compound & symmetry & system & theory & remark & result & observed \\
\hline
hexagonal La$_{2}$CoP$_{2}$Se & P-6m2 & - & MACE-MPA-0 (machine-learned potential) & - & formation energy -0.69 eV per atom & - \\
tetragonal lead hafnium titanium oxide Pb$_{2}$HfTiO$_{6}$ & P4mm & - & PBEsol & - & hole mass (harmonic mean over directions) 0.507 m_e & - \\
AlCu & R-3m & -3% biaxial strain in the (0001) plane & MACE-MPA-0 (machine-learned potential) & - & energy relative to the unstrained cell 16.68 meV/atom; mean in-plane stress, positive in tension -7.030 GPa & - \\
tetragonal yttrium scandium indium nitride YSc$_{2}$InN$_{4}$ & I-4m2 & (001) biaxial strain, ε = -0.75% & HSEsol & - & calculated band gap 1.69 eV & - \\
In3GaS4 & - & sheet, +1% biaxial strain in its plane & PBE+D3 & doubtful & ionization energy 6.31 eV & - \\
LiAlH4 & P-43m & - & MACE-MPA-0 (machine-learned potential) & - & volume 11.5 Å³ per atom & LiAlH4 (P21/c): volume 11.47 Å³/atom (diffraction) \\
orthorhombic Si$_{4}$C & Imma & - & PBEsol & - & calculated band gap 0.00 eV & Si0.8C0.2 (alloy, amorphous): band gap 2.0 eV (film, plasma-deposited from SiH4 and C2H4) \\
orthorhombic gallium aluminum selenide GaAlSe$_{3}$ & Pmn2$_{1}$ & - & PBE & - & hole mass (harmonic mean over directions) 1.012 m_e & - \\
rhombohedral Mg$_{2}$GeSiO$_{6}$ & R3 & - & rigid-ion Morse (force field) & - & elastic constant C44 63.83 GPa; Poisson's ratio (Hill average) 0.302; longitudinal speed of sound in a polycrystal 8.563 km/s; transverse speed of sound in a polycrystal 4.558 km/s; elastic Debye temperature 713.9 K & - \\
trigonal intermetallic AgCuCo & P3m1 & - & LAK & not the ground state & magnetic moment 0.61 μB per atom & - \\
hexagonal NbReS$_{2}$Se$_{2}$ & P-6m2 & - & PBE+D3(BJ) & - & volume 19.2 Å³ per atom & - \\
W2TiVSe8 & Cmm2 & - & LDA & - & density of states within about 0.4 eV of the Fermi level 0.659 states/eV per atom & - \\
monoclinic titanium tantalum niobium carbide TiTa$_{4}$NbC$_{6}$ & Cm & - & PBE & - & calculated band gap 0.00 eV & - \\
hcp palladium & P6$_{3}$/mmc & - & rev-vdW-DF2 & - & mean Fermi velocity 2.442 10⁵ m/s & - \\
NbW2MoS8 & P3m1 & -1% biaxial strain in the (0001) plane & LDA & - & density of states within about 0.4 eV of the Fermi level 0.187 states/eV per atom & - \\
orthorhombic intermetallic FePdNi & Imm2 & uniaxially strained by -3% along [010], zero transverse strain & PBEsol & - & density of states within about 0.2 eV of the Fermi level 0.702 states/eV per atom; mean Fermi velocity 3.762 10⁵ m/s; spin polarisation near the Fermi level -53.71 %; largest spin moment on one atom 2.818 μB; energy relative to the unstrained cell 9.542 meV/atom; uniaxial stress, positive in tension -8.313 GPa & - \\
cubic Laves phase ScAl$_{2}$ & - & at 2.5 gigapascals & PBE & - & lowest optical phonon at the zone centre (negative if imaginary) 160.2 cm⁻¹ & - \\
hexagonal intermetallic Ti$_{3}$Nb$_{2}$Al$_{3}$ & P6$_{3}$/mcm & (10-10) biaxial strain, ε = +1.5% & PBEsol & - & lattice constant c 5.243 Å; density 4.958 g/cm³; mean distance to the nearest neighbour 2.651 Å; shortest distance from Ti to its first shell of neighbours 2.649 Å; longest distance from Ti to its first shell of neighbours 3.376 Å; strain normal to the (10-10) plane -1.593 % & - \\
fluorite-type cobalt disilicide & Fm-3m & (001) biaxial strain, ε = +2% & GFN1-xTB (tight binding) & - & lowest optical phonon at the zone centre (negative if imaginary) 272.9 cm⁻¹ & - \\
rhombohedral mercury gallium tin oxide HgGaSn$_{2}$O$_{6}$ & R3 & - & SevenNet-0 (machine-learned potential) & - & lowest optical phonon at the zone centre (negative if imaginary) 66.38 cm⁻¹ & - \\
orthorhombic intermetallic PdAuSn$_{8}$ & C222 & (100) biaxial strain, ε = -1.5% & r2SCAN & - & mean in-plane stress, positive in tension -1.319 GPa & - \\
orthorhombic ordered GeS$_{0.5}$Se$_{0.5}$ & Pmn2$_{1}$ & - & GLLB-SC & doubtful & electron effective mass 0.34 electron masses & - \\
cubic intermetallic WIr & Pm-3m & - & LDA+SOC & doubtful: it includes the strain energy of another functional's geometry & formation energy 0.42 eV per atom & - \\
Ba2FeTaO6 & P4/mmm & - & PBE & doubtful: it includes the strain energy of another functional's geometry & formation energy -2.58 eV per atom & - \\